1. magnesium oxide (MgO), [111] axis strained by -2.4%, remaining dimensions unchanged: r2SCAN meta-GGA computed smallest direct gap 5.864 eV; vs lab value: unstrained MgO (cubic, Fm-3m): band gap 7.5 eV
2. WMoS<sub>2</sub>Se<sub>2</sub> in P3m1, No. 156, +1.5% (0001) biaxial strain, out-of-plane dimension fixed: PBE+D3(BJ) computed smallest direct gap 1.284 eV; vs lab value: WMoS2Se2 (alloy, P63/mmc): optical gap 1.74 eV (nanostructure, UV-Vis absorbance)
3. 3R-molybdenum disulfide in R3m, No. 160: DFT-LDA computed smallest direct gap 1.845 eV
4. LiTl<sub>2</sub>Bi<sub>3</sub>Se<sub>6</sub> in C2/m, No. 12, under biaxial strain of -0.75% in the (010) plane: HSE06@PBE computed smallest direct gap 1.074 eV
5. B4 magnesium selenide: PBE+D3(BJ) computed smallest direct gap 2.728 eV; vs lab value: MgSe (zincblende, F-43m): band gap 4.0 eV
6. Ga<sub>2</sub>PAs in P-4m2, No. 115: PBE+D3(BJ) computed smallest direct gap 0.971 eV; vs lab value: GaP0.5As0.5 (alloy, F-43m): smallest direct gap 2.04 eV (polycrystal, 1e+17 carriers per cm³, 300 K, electroreflectance)
7. Zn<sub>2</sub>NBr in Pnma, No. 62, under biaxial strain of +2.4% in the (100) plane: DFT (PBE) computed smallest direct gap 1.741 eV; vs lab value: unstrained Zn2NBr (Pna21): band gap 3.28 eV
8. rorisite (CaFCl) in P4/nmm, on the lattice of SrFCl: MS2 computed smallest direct gap 6.446 eV
9. hexagonal tungsten trioxide in P6/mmm, No. 191, uniaxial [11-20] strain of +1%: DFT (PBE) computed smallest direct gap 1.317 eV; vs lab value: unstrained WO3 (P21/c): smallest direct gap 3.5 eV (direct optical gap, photoelectrochemical)
10. In<sub>2</sub>PAs in P-4m2, No. 115, +6.75% [001]/[100] shear strain: HSE06 hybrid DFT (remark: doubtful: the step to a band edge, which was taken from another method's bands, may not hold here) computed smallest direct gap 0.352 eV
11. zinc telluride (ZnTe), +1.5% (001) biaxial strain, out-of-plane dimension fixed: GLLB-SC computed smallest direct gap 1.532 eV; vs lab value: unstrained ZnTe (zincblende, F-43m): band gap 2.3 eV
12. CdZnSe<sub>2</sub> in R3m, No. 160: DFT (PBEsol) computed smallest direct gap 0.634 eV; vs lab value: CdZnSe2 (alloy, F-43m): band gap 2.1 eV (experimental value quoted from Adachi's 2009 compilation)
13. Be<sub>3</sub>MgO<sub>4</sub> in Pm, No. 6: GW (G0W0@PBE) computed smallest direct gap 8.213 eV
14. LuScO<sub>2</sub>Br<sub>2</sub> in P4mm, No. 99: HSE06 hybrid DFT computed smallest direct gap 5.149 eV
15. magnesium phosphide (Mg<sub>3</sub>P<sub>2</sub>) in P-3m1, No. 164, +1% (0001) biaxial strain, out-of-plane dimension fixed: GW (G0W0@LDA) computed smallest direct gap 2.314 eV; vs lab value: unstrained Mg3P2 (Ia-3): band gap 1.6 eV (approximate value)
16. Sb<sub>2</sub>O<sub>2</sub>Te in R3m, No. 160: DFT (PBE) computed smallest direct gap 0.865 eV
17. HfTiS<sub>4</sub> in P2<sub>1</sub>/m, No. 11: DFT (PBE) computed smallest direct gap 0.621 eV
18. Na<sub>3</sub>LiBr<sub>4</sub> in P-43m, No. 215: HSE06@PBE computed smallest direct gap 5.423 eV
19. LaAgOS in P3m1, +6.75% shear strain between [1-100] and [0001]: GW (G0W0@PBE) computed smallest direct gap 0.906 eV
20. Be<sub>2</sub>Zn<sub>2</sub>S<sub>3</sub>Se in P3m1, No. 156: HSE06+D3(BJ) computed smallest direct gap 4.184 eV
21. sodium selenite (Na<sub>2</sub>SeO<sub>3</sub>) in P321, No. 150, under biaxial strain of +1.5% in the (0001) plane: HSE06@PBE computed smallest direct gap 5.701 eV
22. WMoSe<sub>4</sub> in Pmmn, No. 59: PBE+D3(BJ) computed smallest direct gap 1.061 eV; vs lab value: WMoSe4 (alloy, P63/mmc): smallest direct gap 1.6 eV (80 K, reflectance)
23. Ti<sub>2</sub>Sn<sub>3</sub>S<sub>10</sub> in C2/m, No. 12, uniaxial [010] strain of +0.75%: PBE+D3(BJ) computed smallest direct gap 0.714 eV
24. arsenic triselenide (As<sub>2</sub>Se<sub>3</sub>), nanosheet, ε = +1.6% along the shortest lattice translation, zero transverse strain: HSE06@PBE computed smallest direct gap 2.514 eV
25. BiGe<sub>2</sub>SbS<sub>5</sub>, nanosheet: HSEsol computed smallest direct gap 1.083 eV
26. sodium yttrium oxide (NaYO<sub>2</sub>) in I4<sub>1</sub>/amd, No. 141, fixed NaLuO<sub>2</sub> cell: DFT (PBE) computed smallest direct gap 4.419 eV
27. BaSrZrPbO<sub>6</sub> in Pmmm, No. 47: DFT (PBE) computed smallest direct gap 2.009 eV
28. KO4I in I41/a: r2SCAN meta-GGA computed smallest direct gap 3.146 eV
29. zinc-blende aluminum phosphide in F-43m, No. 216, under biaxial strain of +1.6% in the (110) plane: PBE0 computed smallest direct gap 4.388 eV; vs lab value: unstrained AlP (F-43m): smallest direct gap 3.56 eV (300 K)
30. PtPdSe<sub>4</sub> in P2<sub>1</sub>/c, No. 14, under biaxial strain of +1% in the (001) plane: optB88-vdW (remark: doubtful: the gap is so narrow that the bands may be crossed or inverted) computed smallest direct gap 0.626 eV
31. ScInO<sub>3</sub> in R3c, No. 161, under biaxial strain of -3% in the (0001) plane: DFT (PBE) computed smallest direct gap 2.865 eV
32. α-Ga2O3 in R-3c: DFT-LDA computed smallest direct gap 2.458 eV; vs lab value: smallest direct gap 5.3 eV (α (corundum))